{"compound": "Cs2PbCrCl6", "space_group": "P4/mnc", "method": "r2SCAN+U+rVV10", "average volume per atom [Å3/atom]": 30.1}
{"compound": "Ra2LaBiO6", "space_group": "Fm-3m", "method": "r2SCAN", "average volume per atom [Å3/atom]": 17.7}
{"compound": "HfZnGeO", "space_group": "P4/nmm", "method": "HSE06", "average volume per atom [Å3/atom]": 14.7}
{"compound": "lead(II) selenide (PbSe)", "space_group": "I4/m", "method": "PBE", "average volume per atom [Å3/atom]": 32.8, "experimental value": "PbSe (Fm-3m): volume 28.71 Å³/atom (diffraction)"}
{"compound": "Ba2AgWO6", "space_group": "C2/m", "method": "r2SCAN", "average volume per atom [Å3/atom]": 14.7}
{"compound": "Mn3FeO4F4", "space_group": "C2", "method": "r2SCAN+U", "average volume per atom [Å3/atom]": 10.8}
{"compound": "YIr4B4", "space_group": "P42/n", "method": "r2SCAN", "average volume per atom [Å3/atom]": 12.7}
{"compound": "CeAl8", "space_group": "I4/mmm", "method": "r2SCAN", "average volume per atom [Å3/atom]": 18.5}
{"compound": "NaBaScP2", "space_group": "I-4m2", "method": "HSEsol", "average volume per atom [Å3/atom]": 24.9}
{"compound": "Ti2OsIrCu2", "space_group": "P4mm", "method": "PBE", "average volume per atom [Å3/atom]": 14.1}
{"compound": "BaCu2S2", "space_group": "P-3m1", "method": "r2SCAN", "average volume per atom [Å3/atom]": 20.1, "experimental value": "BaCu2S2 (Pnma): volume 19.67 Å³/atom (diffraction)"}
{"compound": "CsK2As", "space_group": "Fm-3m", "method": "r2SCAN+rVV10", "average volume per atom [Å3/atom]": 34.2}
{"compound": "Ra2LaOsO6", "space_group": "Fm-3m", "method": "HSE06", "average volume per atom [Å3/atom]": 16.1}
{"compound": "TlMn3O6", "space_group": "Cm", "method": "r2SCAN+U", "average volume per atom [Å3/atom]": 14.6}
{"compound": "Cs4BSe2I3", "space_group": "C2/m", "method": "r2SCAN", "average volume per atom [Å3/atom]": 44.2}
{"compound": "ZrTaIr6B2", "space_group": "Fm-3m", "method": "r2SCAN", "average volume per atom [Å3/atom]": 14.1}